{"formula": "HfTiSi", "sg": "P4/nmm, no. 129", "xc": "DFT (PBEsol)", "elastic stiffness c33 [GPa]": 312.7, "elastic stiffness c44 [GPa]": 95.18, "isotropically averaged Drude plasma energy [eV]": 3.859, "ħω_p,ab [eV]": 4.166, "bare c-axis plasma frequency ωp,c [eV]": 3.154, "(ρλ)_avg over directions [10⁻¹⁶ Ω m²]": 11.85}
{"formula": "NbMo2Se2Te4", "sg": "P3m1, no. 156", "case": "-4.5% biaxial strain in (0001), no Poisson relaxation", "xc": "r2SCAN meta-GGA", "calculated VBM–CBM gap [eV]": 0.00}
{"formula": "Ca3GaO", "sg": "Pm-3m, no. 221", "xc": "r2SCAN meta-GGA", "bulk elastic modulus [GPa]": 56}
{"formula": "wurtzite AlAs", "sg": "P63mc, no. 186", "xc": "HSE12s", "calculated VBM–CBM gap [eV]": 2.39, "measured": "AlAs (F-43m): band gap 2.16 eV"}